{"formula": "cesium hexabromotitanate", "sg": "Fm-3m, No. 225", "xc": "G0W0 with the Bethe-Salpeter equation (from r2SCAN)", "theoretical optical gap by G0W0 and the Bethe-Salpeter equation [eV]": 2.32, "energy of the lowest direct exciton by G0W0 and the Bethe-Salpeter equation [eV]": 2.34, "theoretical binding energy of the exciton that the optical gap counts [eV]": 1.35, "experiment": "band gap = 1.8 eV (quasi-direct)"}
{"formula": "Y3Cu3Sb4", "sg": "I-43d, No. 220", "xc": "G0W0 with the Wannier-Mott model (from r2SCAN)", "remark": "with the Wannier-Mott model standing in for that equation", "theoretical optical gap by G0W0 and the Bethe-Salpeter equation [eV]": 0.73}
{"formula": "perovskite strontium tin oxide", "sg": "Pnma, No. 62", "xc": "G0W0 with the Wannier-Mott model (from r2SCAN)", "remark": "with the binding by the Wannier-Mott model", "theoretical optical gap by G0W0 and the Bethe-Salpeter equation [eV]": 3.95, "experiment": "optical gap = 4.1 eV (roughly, an indirect gap, at an unstated temperature)"}
{"formula": "Rb2PtC2", "sg": "P-3m1", "xc": "G0W0 with the Wannier-Mott model (from r2SCAN)", "remark": "with the Wannier-Mott model standing in for that equation", "theoretical optical gap by G0W0 and the Bethe-Salpeter equation [eV]": 1.94}